Computed values

Q: What does DFT-r2SCAN give for nitratine (NaNO3) (space group R-3c)?
A: The unit-cell parameter a is 5.064 Å and the c lattice constant is 16.26 Å.
Measurements on it find a = 5.07, c = 16.82 Å (calcite type, 298 K).

Task: estimate the DFT-r2SCAN result for a substitutional gallium impurity at the aluminum site (site 2 of 4) in Al2InN3 (space group P3m1) (1 of 12 replaced).
Answer: unit-cell parameter a 3.245 Å, c lattice constant 15.94 Å, mean distance between the dopant and its 4 nearest neighbours 1.995 Å and volumetric strain based on volume per atom 0.509 %

Q: What does DFT-PBE give for a substitutional oxygen impurity at the nitrogen site (site 2 of 2) in beta-N4Si3 (space group P63/m) (1 of 16 replaced)?
A: The unit-cell parameter a is 7.689 Å, the c lattice constant is 2.937 Å, the mean distance between the dopant and its 3 nearest neighbours is 1.825 Å and the volumetric strain based on volume per atom is 1.109 %.

Q: What does DFT-PBEsol give for monoclinic Cr3Te4?
A: The unit-cell parameter a is 13.69 Å, the cell length b is 3.921 Å, the c lattice constant is 6.836 Å, the theoretical density is 6.860 g/cc, the mean NN distance is 2.697 Å and the conventional-cell β is 118.4 °.
When it is measured, a = 13.985, b = 3.934, c = 6.866 Å (monoclinic NiAs-derived, ordered Cr vacancies, ceramic, 300 K, powder XRD, on the paper's own axes).

Task: estimate the DFT-PBE result for a substitutional magnesium impurity at the zinc site in wurtzite SeZn (space group P63mc) (1 of 18 replaced).
Answer: unit-cell parameter a 4.062 Å, c lattice constant 6.667 Å, mean distance between the dopant and its 4 nearest neighbours 2.568 Å and volumetric strain based on volume per atom 0.785 %

Task: estimate the DFT-PBE result for Fe2CoPd (space group P4/mmm).
Answer: unit-cell parameter a 2.750 Å, c lattice constant 6.755 Å, theoretical density 9.006 g/cc, mean NN distance 2.522 Å and separation of the closest pair of atoms 2.465 Å

Q: What does DFT-PBEsol give for a substitutional nitrogen impurity at the carbon site (next to 4 Si) in C2SiW (space group P3m1) (1 in every 16, with -0.5% equibiaxial strain parallel to (0001) in the ordered crystal's frame)?
A: The unit-cell parameter a is 3.077 Å, the c lattice constant is 11.14 Å, the mean distance between the dopant and its 4 nearest neighbours is 1.921 Å and the volumetric strain based on volume per atom is 0.177 %.

Q: What does DFT-PBE give for C5Hf2NbTi2 (space group R3m)?
A: The unit-cell parameter a is 3.183 Å and the c lattice constant is 38.82 Å.

Q: What does r2SCAN+D3(BJ) give for W2Se3S (space group Cm)?
A: The unit-cell parameter a is 11.32 Å, the cell length b is 6.532 Å, the c lattice constant is 7.487 Å, the theoretical density is 8.812 g/cc, the mean NN distance is 2.466 Å and the conventional-cell β is 119.9 °.

Q: What does PBE+D3(BJ) give for VMoS2Se2 (space group P3m1)?
A: The unit-cell parameter a is 3.214 Å and the c lattice constant is 12.13 Å.

Q: What does DFT-r2SCAN give for a substitutional phosphorus impurity at the oxygen site in alpha-Fe2O3 (x_P = 8.33%)?
A: The unit-cell parameter a is 5.091 Å, the c lattice constant is 14.05 Å, the mean distance between the dopant and its 4 nearest neighbours is 2.237 Å and the volumetric strain based on volume per atom is 1.393 %.

Task: estimate the DFT-PBEsol result for a substitutional nitrogen impurity at the carbon site (next to 3 Si and 1 Ta) in C2SiTa (space group P63mc) (x_N = 25%).
Answer: unit-cell parameter a 3.124 Å, c lattice constant 11.26 Å, mean distance between the dopant and its 4 nearest neighbours 1.986 Å and volumetric strain based on volume per atom -2.304 %